Computed values

Within PBEsol, Fe in Im-3m (no spin) is found to have a theoretical energy gap of 0.00 eV. Experimentally, Fe (Im-3m) has a band gap of 0 eV (a metal, no gap). trigonal AlB3N4 in P3m1 (biaxially strained by +2% in the (11-20) plane, cell otherwise fixed) was studied in HSE06, where its theoretical energy gap equals 4.79 eV. spinel N4Zr3 was studied in HSE06@PBE, where its theoretical energy gap equals 1.76 eV. When N4Zr3 (phase not stated) is measured, the band gap is 2.2 eV (approximate value). tetragonal CuFPSn in P4/mmm was studied in SCAN, where its theoretical energy gap equals 0.00 eV. cubic Li2O in Fm-3m was studied in GW (G0W0 from PBE), where its theoretical energy gap equals 7.31 eV. When Li2O (Fm-3m) is measured, the band gap is 8.0 eV (single crystal). tetragonal MoTe4Ti in P4/mmm (ε_biax = +1.5% in the (001) plane) was studied in HSE06, where its theoretical energy gap equals 0.00 eV. Within HSE06@PBE, tetragonal CsSi in I41/acd is found to have a theoretical energy gap of 1.63 eV. monoclinic B2Ba2CaO6 in C2/m (ε_biax = -1% in the (001) plane) was studied in HSEsol, where its theoretical energy gap equals 5.74 eV. orthorhombic O3SrTi in Amm2 (uniaxial strain ∥ [001]: +1.5%) was studied in PBE, where its theoretical energy gap equals 2.10 eV. Experiment gives unstrained O3SrTi (Pm-3m) a band gap of 3.2 eV (bulk). monoclinic Ge2MoSi4W2 in Cm (uniaxial strain ∥ [010]: -4.5%) was studied in rev-vdW-DF2, where its theoretical energy gap equals 0.00 eV. Within AM05, cubic Cu3Pt in Pm-3m is found to have a theoretical energy gap of 0.00 eV. When it is measured, the band gap is 0 eV (ordered L1_2, metallic, no gap). hexagonal PbS2Zn in P-6m2 was studied in rev-vdW-DF2, where its theoretical energy gap equals 0.42 eV. trigonal GaIn2Sb3 in P3m1 was studied in PBEsol, where its theoretical energy gap equals 0.00 eV. orthorhombic FeMnPt2 in Pmmm was studied in rSCAN (remark: not the ground state), where its theoretical energy gap equals 0.00 eV. Within PBE, MoGeSi in I4mm (+3% uniaxial strain along [110]) is found to have a theoretical energy gap of 0.00 eV. Within GW (G0W0 from PBE), trigonal BaCd2P2 in P-3m1 (ε_biax = +1% in the (11-20) plane) is found to have a theoretical energy gap of 1.04 eV. When unstrained BaCd2P2 (P-3m1) is measured, the band gap is 1.46 eV (powder, photoluminescence).